DFT results

Q: What does PBE+rVV10L give for rock-salt PbSe (-2% biaxial strain in the (001) plane) (remark: without LO-TO splitting)?
A: The highest optical phonon frequency at Γ is 72 cm⁻¹.
Measurements on unstrained PbSe (NaCl type, Fm-3m) find a zone-centre TO phonon of 44 cm⁻¹ (77 K).

Task: estimate the PBE result for ZnSiN$_2$ (space group R3m).
Answer: electron effective mass 0.20 m_e

Q: What does PET-OMAD-S (machine-learned potential) give for PbCdS$_2$O$_6$ (space group Pm) (+0.75% biaxial strain in the (001) plane)?
A: The E$_{strained}$ − E$_{unstrained}$ is 0.402 meV atom⁻¹ and the average of the two in-plane principal stresses (tension taken as positive) is 0.619 GPa.

Q: What does PBE give for LiAg$_2$Ga (space group Fm$\bar{3}$m)?
A: The density of states within about 0.2 eV of the Fermi energy is 0.281 states/eV per atom and the average Fermi velocity is 11.79 10⁵ m/s.

Q: What does PBE give for Hf$_5$Al$_2$C$_3$ (space group R$\bar{3}$m) (remark: doubtful)?
A: The density of states within about 0.2 eV of the Fermi energy is 0.237 states/eV per atom.

Q: What does r2SCAN give for Ga$_2$GeSiO$_7$ (space group Cm)?
A: The formation energy is -2.21 eV per atom.

Q: What does PBEsol give for rhombohedral potassium lutetium tetrafluoride (KLuF4) (space group R-3m, no. 166)?
A: The formation energy is -3.76 eV per atom.

Task: estimate the LDA result for YIn$_2$N$_3$ (space group Immm).
Answer: calculated lowest direct bandgap 0.443 eV

Task: estimate the PET-OMAD-S (machine-learned potential) result for Ti$_2$CdPb (space group I4/mmm).
Answer: average volume per atom 18.9 Å3/atom

Task: estimate the PBE result for AlB2-type CrB2 (space group P6/mmm).
Answer: net magnetic moment μ 0.44 μB per atom

Task: estimate the PBEsol result for TaO$_2$ (space group Pa$\bar{3}$).
Answer: density of states within about 0.4 eV of the Fermi energy 0.735 states/eV per atom

Q: What does HSE06@PBE give for wurtzite CdSe (space group P63mc) (started as wurtzite)?
A: The calculated lowest direct bandgap is 1.372 eV.
In the lab, CdSe (P63mc) shows a band gap of 1.74 eV (300 K).

Q: What does PW91 give for Fe$_2$RuNi (space group R$\bar{3}$m) (on the lattice of Fe2CoNi)?
A: The net magnetic moment μ is 0.92 μB per atom.

Q: What does r2SCAN give for B2 MgAg (space group Pm$\bar{3}$m) (remark: doubtful)?
A: The average Fermi velocity is 13.27 10⁵ m/s.

Q: What does PBEsol give for Hf$_3$Si$_2$ (space group P4/mbm) (remark: doubtful: it includes the strain energy of another functional's geometry)?
A: The formation energy is -0.86 eV per atom.

Task: estimate the PBE+D3(BJ) result for TaW$_3$S$_6$Te$_2$ (space group P$\bar{6}$m2) (+3% biaxial strain in the (0001) plane).
Answer: unit-cell parameter a 3.360 Å, unit-cell edge length c 24.78 Å, mass density 8.090 g/cm3, average nearest-neighbour interatomic distance 2.525 Å, min. S–1NN distance 2.456 Å and distance from S to its farthest first-shell neighbor 2.482 Å

Task: estimate the PBEsol result for RbOs$_2$O$_6$ beta-pyrochlore (+3% biaxial strain in the (001) plane).
Answer: calculated bandgap energy 0.00 eV
In the lab, unstrained RbOs2O6 (Fd-3m) shows a band gap of 0 eV (a metal, no gap).

Q: What does LDA (VWN) give for Ti$_3$CN$_2$ (space group Fmmm)?
A: The calculated bandgap energy is 0.00 eV.

Q: What does PBE+D3(BJ) give for monoclinic VPtSe4 (space group C2/m) (-0.8% biaxial strain in the (100) plane)?
A: The net magnetic moment μ is 0.20 μB per atom.

Task: estimate the LDA result for HfMoN$_2$ (space group P$\bar{6}$m2).
Answer: density of states within about 0.2 eV of the Fermi energy 0.291 states/eV per atom and average Fermi velocity 2.387 10⁵ m/s

Task: estimate the PBEsol result for a sheet of Sb2Se3 (on the lattice of Sb2S3).
Answer: calculated bandgap energy 0.86 eV

Task: estimate the PBEsol result for Pb$_2$TiSnO$_6$ (space group Pmm2) (+1% biaxial strain in the (100) plane).
Answer: E$_{strained}$ − E$_{unstrained}$ 1.449 meV atom⁻¹ and average of the two in-plane principal stresses (tension taken as positive) 2.011 GPa

Q: What does r2SCAN give for SnGeSi$_2$O$_8$ (space group Immm) (-2% uniaxial strain along [100])?
A: The electron effective mass is 0.35 m_e.

Q: What does LDA give for Mg$_2$CdZn$_2$O$_5$ (space group R3m) (-2% uniaxial strain along [11-20])?
A: The electron effective mass is 0.21 m_e.